Simulation summary

According to DFT (LDA), cubic BaPbO$_{3}$ (remark: doubtful) has a density of electronic states g(E) within roughly 0.2 eV on either side of the Fermi level of 0.108 states/eV per atom.
At the GFN1-xTB (tight binding) level, InAs shows a volume per atom of 28.2 Å³ per atom. As measured, it has a volume of 27.79 Å³/atom (diffraction).
At the HSE06@PBE level, a sheet of SnBiInTe4 (-0.75% biaxial strain in its plane) shows a calculated minimum direct energy gap of 1.008 eV.
At the DFT-PBE level, Pb$_{5}$HgSTe$_{5}$ in Cm shows a hole conductivity effective mass (directional harmonic mean) of 0.559 m0.